Formula & Space group & Case & Functional & Remark & Result & expt. \\
\hline
B2PAs & I-42d & +1.6% uniaxial strain along [001] & PBEsol & - & hole eff. mass (directional harmonic avg.) 0.259 m_e; energy relative to the unstrained structure 2.621 meV per atom; uniaxial stress (tension positive) 4.490 GPa & - \\
MgCaSi2P4 & I-4 & - & r²SCAN & - & mean atomic volume 21.2 Å^3/atom & - \\
Ag2CuAlTe4 & I-4 & - & PET-MAD-S 1.6 (machine-learned potential) & - & mean atomic volume 29.2 Å^3/atom & - \\
Sr3Fe2O4F2 & I4/mmm & - & HSE06 & - & mean atomic volume 14.1 Å^3/atom & - \\
Al2In2B3N7 & Imm2 & - & optB88-vdW & doubtful: it includes the strain energy of another functional's geometry & formation enthalpy -0.79 eV atom⁻¹ & - \\
ordered Ga0.8Al0.2As0.4Sb0.6 & Imm2 & under biaxial strain of +2% in the (100) plane, other dimensions fixed & r²SCAN & - & energy relative to the unstrained structure 9.222 meV per atom; half-trace of the in-plane stress tensor (compression negative) 2.756 GPa & - \\
Au2Ag3Pd5Mg2 & Cm & pressurized to 5 GPa & TM & - & near-Fermi-level density of states (DOS, window half-width ≈ 0.4 eV) 0.358 states/eV per atom & - \\
ScLu3Sb4 & Pm-3m & [111] axis strained uniaxially by +1.5% & HSE06 & - & calculated electronic band gap 0.00 eV & - \\
SrBi2O6 & P-31m & at 7.5 GPa & DD-RSH-CAM & - & calculated minimum direct band gap 4.360 eV & - \\
Zn2RuTi3 & I4/mmm & ordered I4/mmm structure with 56% unlike-atom pairs & r²SCAN & - & configurational energy (P4/mmm ordering taken as zero) 24.15 meV per atom & - \\
ScZn2PN4 & I-4 & - & MACE-MPA-0 (machine-learned potential) & - & Hill shear modulus 67.67 GPa; Hill-averaged Young's modulus 176.6 GPa; elastic constant C11 209.2 GPa; elastic constant C12 119.6 GPa; elastic constant C13 119.0 GPa; elastic constant C33 225.6 GPa & - \\
zinc-blende magnesium selenide & - & +3% (001) biaxial strain & PBEsol & - & median optical excitation energy 5.819 eV; energy relative to the unstrained structure 5.135 meV per atom; half-trace of the in-plane stress tensor (compression negative) 1.032 GPa & - \\
ordered Zn0.375Hg0.625S & Pm & - & mBJ & - & calculated minimum direct band gap 1.389 eV & - \\
Ag2HfBr5I & I4mm & - & rev-vdW-DF2 & - & formation enthalpy -0.95 eV atom⁻¹ & - \\
CrLaCl2F4 & I4/mmm & +2% (001) biaxial strain & PBEsol & - & magnetization M 0.38 Bohr magnetons per atom & - \\
In2Zn2MgSr & P-3m1 & - & HSE06 & - & mean atomic volume 24.3 Å^3/atom & - \\
Mn3Ga & Pm-3m & - & LDA & - & magnetization M 0.95 Bohr magnetons per atom & Mn3Ga (tetragonal D0_22, I4/mmm): saturation moment per atom = 0.25 μB (approximate value) \\
AuNa3S2 & R32 & - & HSE06 & - & calculated electronic band gap 2.79 eV & - \\
C4H5Cl3O3 & P-1 & pressurized to 6 GPa & r2SCAN+D3(BJ)-ATM+SOC & - & calculated electronic band gap 4.56 eV & - \\
L10 PtCo & - & - & PBEsol+SOC & - & magnetization M 1.06 Bohr magnetons per atom & net moment = 1.2 μB/atom \\
Al2CuAgS4 & I-42m & - & DD-r2SCANH & - & calculated minimum direct band gap 2.953 eV & - \\
SnCd2La5 & I4/mcm & under biaxial strain of -3.6% in the (001) plane, other dimensions fixed & HSE06 & - & calculated electronic band gap 0.00 eV & - \\
Al2NiDy & Cmcm & - & HSE06 & - & magnetization M 1.31 Bohr magnetons per atom & - \\
In2Al3AuSe8 & P-4 & - & r²SCAN & - & hole eff. mass (directional harmonic avg.) 0.983 m_e; median optical excitation energy 5.378 eV & - \\
trigonal lithium niobate & - & - & HSE06@PBE & - & calculated minimum direct band gap 5.483 eV & smallest direct gap = 4.12 eV (optical absorption) \\
ZnCd5MgTe7 & R3m & - & r²SCAN & - & hole eff. mass (directional harmonic avg.) 0.275 m_e & - \\
calcium hexafluorosilicate & R-3 & [0001] axis strained uniaxially by -1% & SevenNet-l3i5+D3(BJ) (machine-learned potential) & - & mean atomic volume 13.5 Å^3/atom & - \\
MnCo5Ga4 & P4/mmm & - & HSEsol & doubtful & mean atomic volume 11.7 Å^3/atom & - \\
K2CN2 & C2/m & - & PBEsol & - & K0 34 GPa & - \\
PdTa & P4/nmm & [100] axis strained uniaxially by -2% & MS-PBEl & - & near-Fermi-level density of states (DOS, window half-width ≈ 0.2 eV) 0.525 states/eV per atom; mean carrier speed at the Fermi energy 4.656 10⁵ m/s; energy relative to the unstrained structure 2.590 meV per atom; uniaxial stress (tension positive) -2.344 GPa & - \\
BaAl2TiO6 & R-3 & R-3 order with 33% unlike pairs & HSE06 & - & ρ_calc 4.055 g/cm^3; mean NN distance 1.927 Å; unit-cell parameter a 4.980 Å; c-axis lattice parameter 38.34 Å & - \\
OsTlBr6 & R-3m & - & r²SCAN & doubtful: it includes the strain energy of another functional's geometry & formation enthalpy -0.57 eV atom⁻¹ & - \\